| Crystal | Space group | experiment | Functional | Result |
|---|---|---|---|---|
| SrCaTi2O6 | I-42m | - | HSEsol | calculated bandgap 3.62 eV |
| MgZn2O3 | P-3m1 | MgZn2O3 (alloy, P63mc): band gap 3.99 eV (film, optical transmission) | HSE06@PBE | calculated minimum vertical band gap 3.751 eV |